Computed values

With HSE06 hybrid DFT, we obtain for orthorhombic lanthanum lutetium oxide (space group Pnma) a calculated VBM–CBM gap of 6.33 eV. When it is measured, the optical gap is 5.6 eV (at an unstated temperature, on a single crystal).
Calculations on monoclinic Ag4GeTe4 (space group P21/c) with HSE06 hybrid DFT yield a calculated VBM–CBM gap of 0.82 eV.
With HSE06+D3, we obtain for orthorhombic YInS3 (space group Cmc21) a calculated VBM–CBM gap of 2.83 eV.
Calculations on BiMg2VO6 (space group Cmcm) with HSE06 hybrid DFT yield a calculated VBM–CBM gap of 4.68 eV.
Calculations on orthorhombic Sc4Pd2In5 (space group Pbam) with r2SCAN meta-GGA yield a calculated VBM–CBM gap of 0.00 eV.
With r2SCAN+rVV10, we obtain for tetragonal CdZnSn2As4 (space group I-4) a calculated VBM–CBM gap of 0.15 eV.
Calculations on orthorhombic Sr2Al2O5 (space group Pbca) with HSE06 hybrid DFT yield a calculated VBM–CBM gap of 5.92 eV.
With HSE06 hybrid DFT, we obtain for triclinic CaSi2O5 a calculated VBM–CBM gap of 6.94 eV.
With TASK, we obtain for rhombohedral platinum disulfide (space group R-3m) a calculated VBM–CBM gap of 1.51 eV. When PtS2 (P-3m1) is measured, the band gap is 0.95 eV (layer-type structure).
Calculations on orthorhombic Ca2Y2O5 (space group Cmce) with HSE06 hybrid DFT yield a calculated VBM–CBM gap of 5.32 eV.
Calculations on chalcopyrite ZnSiAs2 (space group I-42d) with HSE06 hybrid DFT yield a calculated VBM–CBM gap of 1.79 eV. When it is measured, the band gap is 1.7 eV.
Calculations on monoclinic Ca4Nb2O9 (space group P21/c) with G0W0 with spin-orbit coupling yield a calculated VBM–CBM gap of 5.56 eV.
Calculations on monoclinic Na2ZnSi2O6 (space group C2/c) with r2SCAN meta-GGA yield a calculated VBM–CBM gap of 4.29 eV.
Calculations on orthorhombic Ba2ZnSe3 (space group Pnma) with HSE06 hybrid DFT yield a calculated VBM–CBM gap of 2.66 eV.
Calculations on tetragonal CdZnSe2 (space group P-4m2) with G0W0 with spin-orbit coupling yield a calculated VBM–CBM gap of 1.95 eV. When CdZnSe2 (alloy, F-43m) is measured, the band gap is 2.1 eV (experimental value quoted from Adachi's 2009 compilation).
With HSE06 hybrid DFT, we obtain for tetragonal Mg4MnTe4Se (space group I-4) a calculated VBM–CBM gap of 3.20 eV.
With HSE06 hybrid DFT, we obtain for rhombohedral KGdS2 (space group R-3m) a calculated VBM–CBM gap of 3.30 eV. In experiments on KGdS2 (R-3m), the band gap is 3.76 eV (doped, band edge in photoluminescence excitation).
With HSE06+D3, we obtain for GeAsSe (space group Pnna) a calculated VBM–CBM gap of 1.98 eV.
Calculations on monoclinic CuBeGaSe3 (space group Cm) with r2SCAN+rVV10 yield a calculated VBM–CBM gap of 1.07 eV.
With HSE06 hybrid DFT, we obtain for anti-Ruddlesden–Popper Ca4As2O a calculated VBM–CBM gap of 1.93 eV.
Calculations on tetragonal YCu2Si2 (space group I4/mmm) with r2SCAN+rVV10 yield a calculated VBM–CBM gap of 0.00 eV.
Calculations on PtGeSe (space group Pca21) with r2SCAN+rVV10 yield a calculated VBM–CBM gap of 0.65 eV.
With DD-RSH-CAM with spin-orbit coupling, we obtain for tetragonal MgHgZn2Se4 (space group I-4) a calculated VBM–CBM gap of 2.28 eV.
Calculations on hexagonal Ba5Pa3O12 (space group P-62m) with r2SCAN meta-GGA yield a calculated VBM–CBM gap of 0.00 eV.